{"compound": "K2NaGaP2", "space_group": "Ibam", "method": "HSE06 hybrid DFT", "calculated direct band gap [eV]": 2.25}
{"compound": "monoclinic Cu2GeS3", "space_group": "Cc", "method": "HSE06 hybrid DFT", "calculated direct band gap [eV]": 1.20, "experiment": "band gap = 1.65 eV (powder, 295 K, quantum-efficiency edge)"}
{"compound": "Zn2H4C(CO3)2", "space_group": "Cm", "method": "r2SCAN meta-GGA", "calculated direct band gap [eV]": 4.85}
{"compound": "BiBr2F", "space_group": "Immm", "method": "HSE06 hybrid DFT", "calculated direct band gap [eV]": 3.59}
{"compound": "TiGeO4", "space_group": "Cmmm", "method": "HSE06 hybrid DFT", "calculated direct band gap [eV]": 2.90}
{"compound": "CaBe2N2", "space_group": "I4/mcm", "method": "HSE06 hybrid DFT", "calculated direct band gap [eV]": 3.79}
{"compound": "NaLaMgTeO6", "space_group": "R3", "method": "r2SCAN meta-GGA", "calculated direct band gap [eV]": 3.91}
{"compound": "CsAgTe", "space_group": "Pnma", "method": "HSE06+D3", "calculated direct band gap [eV]": 1.76, "D_calc [g/cm³]": 6.70, "energy above the lowest-energy combination of other phases [meV/atom]": 28}
{"compound": "Pb3Br2Cl4", "space_group": "P212121", "method": "HSE06 hybrid DFT", "calculated direct band gap [eV]": 4.63}
{"compound": "Ba2AlSbO6", "space_group": "Fm-3m", "method": "HSE06 hybrid DFT", "calculated direct band gap [eV]": 3.43, "calculated Eg (with SOC) [eV]": 3.43, "D_calc [g/cm³]": 6.87, "energy above the lowest-energy combination of other phases [meV/atom]": 43}
{"compound": "kesterite-type Cu2ZnGeS4", "method": "r2SCAN meta-GGA", "calculated direct band gap [eV]": 1.02, "experiment": "band gap = 2.25 eV (single crystal, spectroscopic ellipsometry at room temperature)"}
{"compound": "TlBaLaF6", "space_group": "P-6", "method": "HSE06 hybrid DFT", "calculated direct band gap [eV]": 5.11}
{"compound": "KBiO2", "space_group": "C2/c", "method": "HSE06 hybrid DFT", "calculated direct band gap [eV]": 2.59}
{"compound": "SrPb(CN2)2", "space_group": "Pmc21", "method": "HSE06 hybrid DFT", "calculated direct band gap [eV]": 3.65}
{"compound": "Sb2As2Se5I2", "space_group": "P2", "method": "HSE06 hybrid DFT", "calculated direct band gap [eV]": 1.54}
{"compound": "SrPtSe2", "space_group": "P4/mbm", "method": "HSE06 hybrid DFT", "calculated direct band gap [eV]": 2.22}